B20 MnSi in P213, (001) surface, 8.9 Å film by SevenNet-0 (machine-learned potential) -> surface energy 1.80 J/m²
thortveitite-type Y2Si2O7, gallium-for-silicon substitution (Ga(Si)), on 1 of 6 sublattice sites by PBEsol -> net spin moment of the cell 0.999 μB, largest spin moment on one atom 0.293 μB
Mn3Ir in P63/mmc, (0001) surface, 6.1 Å film by PBE (remark: doubtful) -> mean distance to the nearest neighbour 2.423 Å, distance between the film's outermost nuclei 3.968 Å, shortest distance between two atoms 2.390 Å
(11-20) ordered Ga0.5Al0.5P surface in P3m1, 7.8 Å slab by PBE -> ionization potential 5.70 eV
Al1 Ga1 In1 O6 Sc1 in Cm by MACE-MPA-0 (machine-learned potential) -> energy of formation -2.52 eV per atom
vacancy-ordered double perovskite Rb2TiCl6, antimony-for-titanium substitution (Sb(Ti)), on 1 of 4 sublattice sites by WC (remark: doubtful: it includes the strain energy of another functional's geometry) -> substitution energy 4.41 eV
Mg1 S4 Sc2 in Fd-3m by r2SCAN -> energy of formation -2.07 eV per atom
Hf1 Rh3 in Pm-3m by PBE -> lattice constant a 3.940 Å, density 13.23 g/cm³, mean distance to the nearest neighbour 2.786 Å, shortest distance between two atoms 2.786 Å [observed: a = 3.911 Å (Cu3Au type)]
In3GaP3As in R3m, neutral P-on-Ga antisite, 32-atom cell, from the pure elements by PBEsol -> defect formation energy 2.01 eV
Nb2AlC MAX phase by r2SCAN -> density of states within about 0.4 eV of the Fermi level 0.355 states/eV per atom
Ta2O5 in Pbam, neutral O vacancy (site 2 of 3), 28-atom cell, O-rich by PBE -> defect formation energy 5.90 eV
C in Fmmm by rVV10 -> volume 9.0 Å³ per atom [observed: volume = 8.74 Å³/atom (diffraction)]
(110) Fe1 Pd1 V2 surface in P4/mmm, 7.6 Å slab by PBE (remark: doubtful) -> work function 4.45 eV
C2 N1 Ta3 in R32 by MACE-MPA-0 (machine-learned potential) -> transverse speed of sound in a polycrystal 2.639 km/s, elastic Debye temperature 392.7 K
Al1 As2 Ga3 P1 Sb1 in Cm by GFN1-xTB (tight binding) -> bulk modulus 61 GPa
ordered SnS1.5Te0.5 in R-3m, neutral tellurium monovacancy (V(Te)), 24 atoms per supercell, pure elements as reference by SevenNet-l3i5 (machine-learned potential) -> defect formation energy 0.35 eV
(111) fcc Ti surface, 9.5 Å slab by PBE -> mean distance to the nearest neighbour 2.769 Å, distance between the film's outermost nuclei 6.880 Å, shortest distance between two atoms 2.769 Å
Nb4C3Si in P63/mmc, Sb substituting for Si, 25% Sb by LDA -> density of states within about 0.4 eV of the Fermi level 0.437 states/eV per atom
OsPt4 in R-3m by r2SCAN -> calculated band gap 0.00 eV
Bi1 S4 Sb1 Sn1 in R3m, nanosheet, number of layers: 2 by PBE0@PBE -> calculated smallest direct gap 1.577 eV
In6Sb3PAs2 in P3m1 by PET-OMAD-S+D3(BJ) (machine-learned potential) (remark: doubtful: the cell and its end members may not have kept one structure) -> energy of mixing from In3P2As and In3Sb2As in the P3m1 structure 17.07 meV/atom
Bi4 Cd1 Si2 Zn1 in I-4 by r2SCAN+SOC (remark: doubtful: it includes the strain energy of another functional's geometry) -> energy of mixing from CdSiBi2 and ZnSiBi2 in the I-42d structure 5.656 meV/atom
Si4SnGe3 in Fmm2 by GFN1-xTB (tight binding) -> shear modulus (Hill average) 36.09 GPa, Young's modulus (Hill average) 93.97 GPa, energy of mixing from SiGe and SiSn in the Pmma structure -85.01 meV/atom
4H-SnS2, nanosheet, number of layers: 2 by HSE06@PBE -> calculated band gap 2.22 eV [observed: bulk SnS2 (4-layer polytype, P63mc): band gap = 2.22 eV (optical absorption)]
Ge1 Hf1 Mg2 O6 in R3, neutral germanium monovacancy (V(Ge)), 40 atoms per supercell, pure elements as reference by LDA (remark: doubtful: it includes the strain energy of another functional's geometry) -> defect formation energy 11.58 eV
Ba1 Cu2 O2 in I41/amd by PBEsol -> density 6.038 g/cm³, mean distance to the nearest neighbour 1.986 Å, lattice constant a 5.695 Å, lattice constant c 10.05 Å, mean distance from Ba to its 6 nearest neighbours 2.776 Å [observed: a = 5.722, c = 10.064 Å (diffraction)]
Br1 I1 Pb1 in R3m, nanosheet, number of layers: 3 by vdW-DF-cx -> calculated band gap 2.32 eV
C1 Ge1 Si2 in R3m, neutral carbon antisite on the germanium site (C(Ge)), cell size N_atoms = 28 by PBE -> density of states within about 0.4 eV of the Fermi level 0.154 states/eV per atom
CaCu5-type LaCu5, neutral native copper interstitial (Cu(i)), 36-atom simulation cell, La-rich chemical potentials by PBEsol -> defect formation energy 1.53 eV
Cu2 Pt1 in I4/mmm by PBEsol -> density of states within about 0.2 eV of the Fermi level 0.371 states/eV per atom, mean Fermi velocity 7.840 10⁵ m/s
Hf2 Ir1 Si8 Ti5 in Pm, neutral titanium monovacancy (V(Ti)) (site 4 of 5), 32 atoms per supercell, pure elements as reference by PBEsol -> defect formation energy 2.39 eV
rock-salt ZrN, carbon-for-nitrogen substitution (C(N)), on 1 of 16 sublattice sites by PBEsol -> lattice constant a 4.562 Å, mean distance from the doped site to its 6 nearest neighbours 2.270 Å, change in volume per atom 0.497 %